Calculated properties

According to r²SCAN+rVV10, orthorhombic NbCu [Cmcm, orthorhombic] has a shear modulus of 52 GPa and a Young's modulus of 141 GPa.
According to the study of doping limits (r²SCAN, against HSE06's band edges), orthorhombic CaGa$_2$Te$_4$ [Cccm, orthorhombic] has a n-type doping limit below the conduction-band bottom of -0.18 eV and a p-type doping limit above the valence-band top of 0.07 eV.
At the DFT (r2SCAN) level, orthorhombic Zr$_{31}$ReGa$_{16}$ [Fmm2, orthorhombic] shows a density of 7.11 g/cm³, an energy above competing phases of 24 meV/atom, a cohesive energy of 5.29 eV/atom and a states at Fermi level of 0.74 per eV per atom.
At the hybrid DFT (HSE06) level, orthorhombic AgNbO$_3$ [Cmcm, orthorhombic] shows a computed band gap of 2.58 eV. Measurements on AgNbO3 (phase not stated) find a band gap of 2.8 eV (approximate).
At the DFT (r2SCAN) level, monoclinic Ba$_2$TiO$_4$ shows an elongation of the equilibrium shape of 1.051, a flatness of the equilibrium shape of 1.02, a share of the equilibrium shape on its main form of face of 20 %, a mean surface energy of the equilibrium shape of 0.70 J/m², a formation energy of a 5 nm particle of -3.188 eV per atom and a sphericity of the equilibrium shape of 0.95.
According to DFT (r2SCAN), Nb$_4$SiC$_3$ MAX phase has a shear modulus of 136 GPa and a Young's modulus of 345 GPa.
At the hybrid DFT (HSE06) level, monoclinic Sr$_{17}$Cu$_{18}$ZnP$_{18}$ [C2, monoclinic] shows a density of 4.83 g/cm³ and an energy above competing phases of 28 meV/atom.
At the DFT (r2SCAN) level, orthorhombic LaMn$_6$Ge$_6$ [Cmmm, orthorhombic] shows a magnetic moment of 0.00 μB/atom.
At the the study of adsorption in HSE06+D4 (starting from r²SCAN's structures) level, a (31$\bar{2}$) slab of monoclinic Sc$_5$GeTe$_4$ [C2/m, monoclinic] shows an adsorption energy of O by HSE06+D4 of -1.115 eV.
According to DFT (r2SCAN), tetragonal HoAu$_2$Zn$_9$ [I4$_1$/amd, tetragonal] has a density of 9.94 g/cm³, an energy above competing phases of 4 meV/atom and a states at Fermi level of 0.22 per eV per atom.
At the hybrid DFT (HSE06) level, fergusonite YTaO$_4$ [C2/c, monoclinic] shows a computed least direct gap of 5.91 eV. Measurements on it find an optical gap of 5.0 eV (single crystal, absorption edge from Tauc plots of polarized transmittance).
According to r²SCAN+rVV10, monoclinic Ni2ZnB [#12] has an elongation of the equilibrium shape of 1.06, a flatness of the equilibrium shape of 1.05, a share of the equilibrium shape on its main form of face of 19 %, a mean surface energy of the equilibrium shape of 2.237 J/m², a formation energy of a 5 nm particle of -0.119 eV per atom and a sphericity of the equilibrium shape of 0.95.